Band gap: theory against experiment

### NbSe2 (P63/mmc)
| source | value | notes |
|---|---|---|
| LDA | 0.00 eV | calculated |
| PBE | 0.00 eV | calculated |
| r²SCAN+D3(BJ)-ATM | 0.00 eV | calculated |
| PBEsol | 0.00 eV | calculated |
| HSE06 | 0.00 eV | calculated |
| lab | 0 eV | a metal, no gap |

### NpOs2 (Fd-3m)
| source | value | notes |
|---|---|---|
| HSE06 | 0.00 eV | calculated |
| PBE | 0.00 eV | calculated |
| LDA | 0.00 eV | calculated |
| r2SCAN | 0.00 eV | calculated |
| PBEsol | 0.00 eV | calculated |
| lab | 0 eV | a metal, no gap |

### monazite-type SrCrO4
| source | value | notes |
|---|---|---|
| HSE06 | 4.28 eV | calculated |
| r2SCAN | 3.12 eV | calculated |
| LDA | 2.80 eV | calculated |
| PBE0 | 5.21 eV | calculated |
| PBE | 2.68 eV | calculated |
| lab | 2.45 eV | monazite-type, optical absorption |

### CeAg2Ge2 (I4/mmm)
| source | value | notes |
|---|---|---|
| LDA (VWN) | 0.00 eV | calculated |
| PBEsol | 0.00 eV | calculated |
| AM05 | 0.00 eV | calculated |
| r2SCAN | 0.00 eV | calculated |
| lab | 0 eV | metallic, no gap |